[DFT-HSE06] Bi5SbS3Te6, selenium-for-tellurium substitution (Se_Te) (site 2 of 6) in a sheet, 1 out of 12 (remark: doubtful): ionization potential = 5.5 eV
[DFT-HSE06] zirconium rhenium sulfide (ZrReS4), niobium-for-rhenium substitution (Nb_Re) in a sheet, 1 out of 6: ionization potential = 5.9 eV
[HISS] Al2SiS (I-42d), (110) surface, 3.9 Å film: ionization potential = 5.7 eV
[vdW-DF-cx] Pb5SnS4Se2 (P-3m1), (10-10) facet, 10.9 Å thick film: ionization potential = 4.8 eV
[DFT-r2SCAN] CsHS (I4/m), (101) facet, 12.0 Å thick film: ionization potential = 4.6 eV
[DFT-HSE06] thallium indium sulfide (Tl5InS4) (C2/m), two-dimensional crystal, thickness 1 layer: ionization potential = 4.7 eV
[AM05] Hf3S3Se2Te, neutral sulfur-on-selenium antisite defect (S_Se) in a sheet, 36-atom supercell (remark: doubtful): ionization potential = 5.6 eV
[vdW-DF2] magnesium cadmium zinc sulfide (Mg2Cd2ZnS5) (Imm2), (100) facet, 8.0 Å thick film: ionization potential = 6.4 eV
[HSE12s] barium palladium germanide (Ba3Pd2Ge4) (C2/m), (110) facet, 4.0 Å thick film: ionization potential = 2.6 eV
[HSE06+D3] In3SeF7 (P3m1), sheet, 2 layers (remark: doubtful): ionization potential = 8.0 eV
[DFT (LDA)] CdZn4SeTe4 (R3m), (11-20) facet, 8.6 Å thick film: ionization potential = 5.5 eV
[DFT-r2SCAN] rutile TiO2 (P4_2/mnm), (110) facet, 6.5 Å thick film: ionization potential = 7.9 eV [experiment: ionisation energy = 8.2 eV ((110) face)]
[DFT-r2SCAN] potassium iridium selenide (KIrSe2) (R-3m), (11-20) facet, 11.6 Å thick film: ionization potential = 3.7 eV
[HISS] calcium zinc oxide (CaZnO2) (P3_121), (10-10) facet, 6.3 Å thick film: ionization potential = 6.2 eV
[DFT-HSE06] indium sulfide (In2S3), arsenic-for-sulfur substitution (As_S) (site 3 of 3) in a sheet, 1 out of 12 (remark: doubtful): ionization potential = 6.6 eV
[DFT-r2SCAN] perovskite BaHfS3, (001) facet, 10.4 Å thick film (remark: doubtful: the cells may differ in a second way, such as a distortion that only some of them made, so their differences needn't come from the stated change): ionization potential = 6.1 eV
[vdW-DF2] Y2CI2 (R-3m), two-dimensional crystal, 2-layer-thick film: ionization potential = 5.4 eV
[DFT-r2SCAN] Zr2N2O (C2/m), (001) facet, 12.2 Å thick film: ionization potential = 5.5 eV
[HSE03] Ca3SnSe4 (P4/mmm), (110) surface, 5.9 Å film: ionization potential = 4.5 eV
[DFT-PBEsol] CdGaAsS (R3m), (11-20) surface, 4.0 Å film: ionization potential = 5.7 eV
[HSEsol] orthorhombic CaTiO3 (Pnma), (001) facet, 5.3 Å thick film: ionization potential = 7.0 eV
[DFT-PBEsol] sodium lithium niobium selenide (NaLiNb2Se4) (P-3m1), (10-10) facet, 6.1 Å thick film: ionization potential = 4.4 eV
[DFT-r2SCAN] zirconium titanium iodide (ZrTiI4), niobium-for-zirconium substitution (Nb_Zr) in a sheet, 1 out of 6: ionization potential = 4.0 eV
[HSE03] silver thallium oxide (AgTlO2) (R-3m), (11-20) facet, 12.0 Å thick film: ionization potential = 5.7 eV